DFT results

V2C (P-3m1)
functional: PET-OMAD-S (machine-learned potential)
volume: 10.6 Å^3/atom
experimental value: V2C (Pbcn): volume 10.99 Å³/atom (diffraction)

In<sub>2</sub>AsN (P-4m2)
functional: DFT (PBE)
volume: 22.0 Å^3/atom

GaB<sub>2</sub>P<sub>3</sub> (P3m1)
functional: DFT-LDA
volume: 13.8 Å^3/atom

NiRu<sub>2</sub>Ga<sub>3</sub> (P-3m1)
functional: DFT (PBEsol)
volume: 12.9 Å^3/atom

Sc2Fe (I4/mcm)
functional: DFT-LDA
volume: 17.1 Å^3/atom

Hf<sub>2</sub>N<sub>2</sub>S (P-3m1), at a pressure of 3 GPa
functional: PET-OMAD-S (machine-learned potential)
volume: 13.7 Å^3/atom

TiO2(B) (C2/m)
functional: DFT (PBEsol)
volume: 11.8 Å^3/atom
experimental value: TiO2 (P42/mnm): volume 10.41 Å³/atom (diffraction)

Nb
functional: LAK
volume: 19.0 Å^3/atom
experimental value: volume 18.56 Å³/atom (diffraction)

ordered ZnS<sub>0.5</sub>Se<sub>0.5</sub> (P-4m2), -2% (001) biaxial strain
functional: DFT-LDA
volume: 19.8 Å^3/atom

ordered ScSe<sub>0.5</sub>S<sub>0.5</sub> (P4/mmm)
functional: DFT (PBEsol)
volume: 18.3 Å^3/atom

hcp Hf (P63/mmc)
functional: DFT (PBEsol)
volume: 21.5 Å^3/atom
experimental value: volume 22.38 Å³/atom (diffraction)

β-cristobalite SiO<sub>2</sub> (I-42d), at a pressure of 8 GPa
functional: PET-OMat-S (machine-learned potential)
volume: 12.2 Å^3/atom
experimental value: SiO2 (P3121) at ambient pressure: volume 12.62 Å³/atom (diffraction)